Ba3Ti2SnO9 in Amm2, +0.8% uniaxial strain along [001] by r2SCAN+rVV10 → calculated bandgap energy 2.72 eV
orthorhombic FePI in Pmn2₁, No. 31, uniaxial strain ∥ [010]: +2% by GW (G0W0 from PBE) → calculated bandgap energy 0.63 eV
orthorhombic Hf₂GeSiO₈ in Cmm2, No. 35 by GLLB-SC → calculated bandgap energy 5.35 eV
rhombohedral ordered CdSe₀.₄Te₀.₆ in R3m, No. 160 by mBJ → calculated bandgap energy 1.28 eV; vs experiment: CdSe0.4Te0.6 (alloy): band gap 1.32 eV (minimum of gap versus composition)
In3GaSe2S2 in P3m1 by HSE06@PBE → calculated bandgap energy 1.26 eV
orthorhombic titanium monosilicide (TiSi) in Cmmm, No. 65, uniaxial strain ∥ [010]: +1% by GGA-PBEsol → calculated bandgap energy 0.00 eV; vs experiment: unstrained TiSi (Pnma): band gap 0 eV (metallic, no gap)
trigonal ordered In₀.₅Al₀.₅Sb in P3m1, No. 156, under uniaxial strain of +2% in the [112̄0] direction, other dimensions fixed by GW (G0W0 from PBE) → calculated bandgap energy 0.77 eV
α-GeTe in R3m, -2.4% biaxial strain in the (10-10) plane, other dimensions held by GGA-PBE (remark: doubtful: the gap is so narrow that the bands may be crossed or inverted) → calculated bandgap energy 0.12 eV; vs experiment: unstrained GeTe (R3m): optical gap 0.8 eV (crystalline, approximate absorption edge, probably Burstein-shifted above the true gap)
Na2Hg2CTe in P-6m2, on the lattice of Na2Hg2CSe by PW91 (remark: doubtful: it relaxed to a cell whose proportions differ from the given one's by over 8%) → calculated bandgap energy 0.00 eV
trigonal selenium (Se) in P3₁21, No. 152 by PBEsol+D3(BJ) (remark: doubtful: the gap is so narrow that the bands may be crossed or inverted) → calculated bandgap energy 0.11 eV; vs experiment: band gap 1.74 eV
rhombohedral Hf₂PtNiSn₂ in R3m, No. 160 by GW (G0W0 from PBEsol) → calculated bandgap energy 0.87 eV
rhombohedral BaSnS₂ in R3̄m, No. 166 by GW (G0W0 from PBE) → calculated bandgap energy 1.97 eV; vs experiment: BaSnS2 (monoclinic, P21/c): band gap 2.4 eV
orthorhombic ordered Hf₀.₇₅Ti₀.₂₅O₂ in Immm, No. 71 by LDA → calculated bandgap energy 2.70 eV
tetragonal copper(II) chloride (CuCl₂) in P4/mmm, No. 123 by LDA → calculated bandgap energy 0.00 eV
NiCu2Zn in P4/mmm, at 6 GPa by MS2 → calculated bandgap energy 0.00 eV
CsGaS₂-mC16 in C2/c, No. 15, uniaxial strain ∥ [010]: -0.5% by HSE06@PBE → calculated bandgap energy 4.04 eV
rhombohedral magnesium iodide (MgI₂) in R3̄m, No. 166 by PBEsol+D3(BJ) → calculated bandgap energy 3.00 eV
CuAu-ordered Ga₀.₅Al₀.₅N, uniaxial strain ∥ [001]: +3% by HSE06@PBE → calculated bandgap energy 3.80 eV
Tl2Ga2SeSTe2, sheet by GGA-PBEsol → calculated bandgap energy 1.00 eV
cubic potassium hexabromoselenate (K₂SeBr₆) in Fm3̄m, No. 225, uniaxial strain ∥ [110]: -1% by PBE0 → calculated bandgap energy 3.09 eV
defect chalcopyrite mercury gallium selenide, -2% (001) biaxial strain by TPSS → calculated bandgap energy 1.13 eV; vs experiment: unstrained HgGa2Se4 (defect chalcopyrite, I-4): band gap 1.95 eV (298 K)
NaYF4 in R-3m, at 7.5 GPa by GW (G0W0 from PBEsol) → calculated bandgap energy 10.82 eV
tetragonal ordered W₀.₅Mo₀.₅O₃ in P4/mmm, No. 123 by HSE → calculated bandgap energy 1.15 eV
orthorhombic MnZn₃SeTe₃ in Amm2, No. 38 by HSE → calculated bandgap energy 1.92 eV
orthorhombic InGa₂Al₂Sb₅ in Imm2, No. 44, +2% (100) biaxial strain by PBE+D3(BJ) (remark: doubtful: so small a gap may close between the k-points) → calculated bandgap energy 0.04 eV
trigonal AgBi₂Sb₂ in P3̄m1, No. 164, at 2 GPa by r²SCAN → calculated bandgap energy 0.00 eV
orthorhombic Al₂SiO₅ in Cmcm, No. 63 by LDA → calculated bandgap energy 5.70 eV; vs experiment: Al2SiO5 (Pnma): band gap 9.1 eV (single crystal, XPS valence edge plus core-level electron energy loss onset)
orthorhombic CuCd₂ZnO₄ in Amm2, No. 38 by GGA-PBEsol → calculated bandgap energy 0.00 eV
tetragonal ScCuCo₂S₄ in P4/mmm, No. 123 by SCAN → calculated bandgap energy 0.00 eV
InGaO3 in R-3, at 8 GPa by LDA → calculated bandgap energy 1.97 eV; vs experiment: InGaO3 (β-Ga2O3 type, C2/m) at ambient pressure: band gap 3.3 eV (approximate)
cubic ordered Ge₂.₅Si₀.₅N₄ in F4̄3m, No. 216, -1% (001) biaxial strain by GGA-PBEsol → calculated bandgap energy 1.83 eV
YTaO4 in P21, +2.4% biaxial strain in the (001) plane by HSE06@PBE → calculated bandgap energy 4.91 eV; vs experiment: unstrained YTaO4 (phase not stated): optical gap 5.2 eV (luminescence excitation spectrum)